Simulation summary

Crystal, Symmetry, Case, Method, Remark, Result, experiment
cubic zirconium ruthenium carbide ZrRu3C, Pm-3m, -, PET-OMat-S (machine-learned potential), without LO-TO splitting, highest zone-center phonon 510 cm⁻¹, -
cubic ordered Ga0.75Al0.25N, P-43m, -, DFT-PBEsol, -, lowest optical phonon at the zone centre (negative if imaginary) 189.0 cm⁻¹; mean electronic relative permittivity 5.513; long-wavelength refractive index (mean over directions) 2.348; birefringence (extraordinary less ordinary index) 0.000, -
cubic TiAl2 intermetallic, Fm-3m, -, DFT-PBE, doubtful, density of states within about 0.2 eV of the Fermi level 0.663 states/eV per atom, -
hexagonal SiO2, P6422, -, HSE06@PBE, -, theoretical smallest direct gap 7.727 eV, "SiO2 (P42/mnm): optical gap 8.75 eV (single crystal, 290 K, optical absorption threshold)"
rhombohedral In2CTe, R3m, -2% equibiaxial strain in (0001), DFT-PBE, -, lattice constant a 3.932 Å; lattice constant c 22.33 Å; density 6.151 g/cm³; mean distance to the nearest neighbour 2.380 Å; shortest distance from In to its first shell of neighbours 2.200 Å; longest distance from In to its first shell of neighbours 2.299 Å, -
orthorhombic titanium oxide TiO2, Pnma, sheared by +2.25% between the [100] and [001] axes, hybrid DFT (HSE06), -, theoretical band gap 4.74 eV, "unstrained TiO2 (anatase, I41/amd): band gap 3.2 eV (bulk)"
GeSi2, P3m1, -, HSE06@PBE, -, theoretical band gap 1.06 eV, -
hexagonal ordered W0.5Mo0.5S2, P-6m2, -, GW (G0W0@PBE), -, theoretical band gap 1.33 eV, "W0.5Mo0.5S2 (alloy, P63/mmc): band gap 1.4 eV (photoluminescence at ambient conditions)"
hexagonal ordered Ta0.75Nb0.25C, P-6m2, -, MACE-MPA-0 (machine-learned potential), without LO-TO splitting, highest zone-center phonon 541 cm⁻¹, -
hexagonal Ba5Bi3 intermetallic, P63/mcm, +1% uniaxial strain parallel to [1-100], PET-OMat-S (machine-learned potential), -, volume 46.8 Å³ per atom, -
Heusler Co2FeIn, Fm-3m, -, DFT-PBEsol, -, density 9.380 g/cm³; mean distance to the nearest neighbour 2.550 Å; lattice constant a 5.890 Å; mean distance from the In site to its 8 nearest neighbours 2.550 Å, a = 5.716 Å (diffraction)
In2CoF4, I4/mmm, -, DFT (r2SCAN), -, largest spin moment on one atom 2.601 μB; density of states within about 0.2 eV of the Fermi level 0.690 states/eV per atom; spin polarisation near the Fermi level -100 %, -
ZnHgTe2, R3m, +2% biaxial strain in the (0001) plane, Stillinger-Weber (force field), without LO-TO splitting, highest zone-center phonon 261 cm⁻¹, -
vanadium rhenium sulfide VReS4, -, 2D slab, AM05, -, electron effective mass 0.54 electron masses, -
tetragonal barium niobium tin oxide Ba2NbSnO6, P4/mmm, -0.75% equibiaxial strain in (001), DFT-PBEsol, -, lattice constant a 4.117 Å; lattice constant c 8.338 Å; density 6.841 g/cm³; mean distance to the nearest neighbour 2.207 Å; strain normal to the (001) plane 0.224 %, -
trigonal SnZr3SSe7, P3m1, -, PBE+D3(BJ), -, volume 24.4 Å³ per atom, -
MnCoNi2, F-43m, -, DFT-PBE, -, density 8.295 g/cm³; mean distance to the nearest neighbour 2.468 Å; lattice constant a 5.700 Å; mean distance from the Mn site to its 8 nearest neighbours 2.468 Å, -
trigonal niobium tantalum carbide NbTaC, P3m1, -, DFT-PBE, -, formation energy -0.60 eV per atom, -
orthorhombic Si2GeO6, C222, at 5 GPa, GLLB-SC, doubtful, hole mass (harmonic mean over directions) 3.246 m_e, -
orthorhombic yttrium scandium indium nitride YSc2InN4, Cmme, -, DFT-PBE, -, theoretical band gap 0.74 eV, -
orthorhombic ordered Hf0.5Zr0.5O2, Cmmm, -, PET-OMAD-S (machine-learned potential), without LO-TO splitting, highest zone-center phonon 761 cm⁻¹, -
tetragonal lead hafnium titanium oxide Pb2HfTiO6, P4mm, -, PBE+U, -, theoretical band gap 2.53 eV, -
monoclinic ZrSi2N4, Pm, +2% uniaxial strain parallel to [100], GFN1-xTB (tight binding), doubtful: it relaxed to a cell whose proportions differ from the given one's by over 8%, volume 12.3 Å³ per atom, -
rhombohedral ordered Ge0.2Si0.8, R3m, "under uniaxial strain of +3% in the [0001] direction, other dimensions fixed", SevenNet-0 (machine-learned potential), -, "energy relative to the unstrained cell 8.094 meV/atom; uniaxial stress, positive in tension 3.972 GPa", -
rock-salt CsCl, -, -, DFT (LDA), -, hole mass (harmonic mean over directions) 1.484 m_e, -
NbC, Fm-3m, on the lattice of VC, PET-OMAD-S (machine-learned potential), -, shear modulus (Hill average) 274.3 GPa; Young's modulus (Hill average) 734.9 GPa; elastic constant C11 1582 GPa; elastic constant C12 354.1 GPa; elastic constant C44 148.9 GPa; Poisson's ratio (Hill average) 0.340, "unstrained NbC (B1, Fm-3m): shear modulus 188 GPa (300 K); unstrained NbC (cubic, Fm-3m): Young's modulus 500 GPa (300 to 700 K); unstrained NbC (fcc, Fm-3m): Poisson's ratio 0.21"
TiPtSi, F-43m, -1.6% biaxial strain in the (001) plane, SevenNet-0 (machine-learned potential), -, "energy relative to the unstrained cell 3.303 meV/atom; mean in-plane stress, positive in tension -1.842 GPa", -
rhombohedral Al4TeSe2S, R3m, -, PBE+D3(BJ), -, formation energy -0.59 eV per atom, -
wurtzite MgO, P63mc, +5.4% shear strain between [1-100] and [0001], rigid-ion Morse (force field), -, energy relative to the unstrained cell 4.468 meV/atom; shear stress 2.198 GPa, -
rhombohedral CdB2ZrO6, R-3, "(0001) biaxial strain, ε_∥ = +2%, ε_⊥ = 0", DFT-PBE, -, theoretical band gap 3.45 eV, -
tetragonal lanthanum yttrium aluminum oxide LaYAl2O6, P4/mmm, sheared by +1.5% between the [110] and [001] axes, vdW-DF-cx, -, hole mass (harmonic mean over directions) 0.845 m_e, -
bcc Au, -, -, WC, doubtful, density of states within about 0.2 eV of the Fermi level 0.282 states/eV per atom, -